According to DFT-PBE, the (11-20) face of rhombohedral ordered ZnS0.6Se0.4 [R3m] (5.7 Å slab) has an EA of 3.41 eV.
According to DFT-PBEsol, the (11-20) face of trigonal InGaAlAs3 [P3m1] (8.2 Å slab) has an ionisation energy of 5.12 eV.
According to DFT-PBEsol, the (0 1 0) face of orthorhombic ordered NbW0.5Mo0.5 [Cmm2] (9.2 Å slab) has a workfunction of 4.24 eV.
In experiments on SiO2 (amorphous), the electron affinity is 0.9 eV (300 K, approximate). At the r2SCAN+D4 level, the (001) surface of stishovite (SiO2) [P42/mnm] (5.4 Å film) shows an EA of 3.41 eV.
According to PBE+D3(BJ), monoclinic ordered WSe1.5S0.5 [Cm] has a mean layer spacing of 6.338 Å.
At the PET-OMAD-S (machine-learned potential) level, the (1 1 1) face of cubic CuAl3 [Pm-3m] (9.0 Å slab) shows a γ_surf of 0.88 J/m^2.
According to DFT-PBE, the (0 0 1) face of orthorhombic CoNiAs2 [Pnnm] (5.4 Å slab) has a workfunction of 4.86 eV.
According to WC, the (0 1 0) face of monoclinic InGaAlP3 [Cm] (6.0 Å slab) has a theoretical lowest direct band-gap energy E_dir of 0.831 eV.
At the DFT (r2SCAN) level, the (110) surface of half-Heusler ScNiSb [F-43m] (14.9 Å film) shows an EA of 3.75 eV.
At the DFT-PBE level, rhombohedral ordered ZnS0.5Se0.5 [R3m] shows an atomic volume of 21.8 A^3/atom.
At the DFT-PBEsol level, monoclinic ordered Hf0.5Zr0.5O2 [Pc] shows an atomic volume of 11.1 A^3/atom.
According to DFT-PBE, hafnium replacing zirconium (Hf_Zr) in rhombohedral Zr2BC [R-3m] (1 of 14 replaced) has a DOS within ~0.4 eV of EF of 0.389 states/eV per atom.
According to DFT-PBE, In2Ga3AlN6 [Pm] has an electron band mass of 0.10 m_e.
In experiments on Pd3Ga7 (Im-3m), a = 8.772 Å. According to DFT (r2SCAN), cubic Pd3Ga7 [Im-3m] has an a of 8.780 Å.
At the PBE+D3(BJ) level, a sheet of HfPtSSe3 [Cm] (4 layers) shows a theoretical lowest direct band-gap energy E_dir of 0.832 eV.
In the lab, InSe (phase not stated) shows a band gap of 1.27 eV (single crystal, n-type, long-wavelength photoresponse cut-off, photocurrent spectrum cut-off). According to HSEsol, the (0 1 0) face of orthorhombic InSe [Pnnm] (16.7 Å slab) has a theoretical E_gap of 0.00 eV.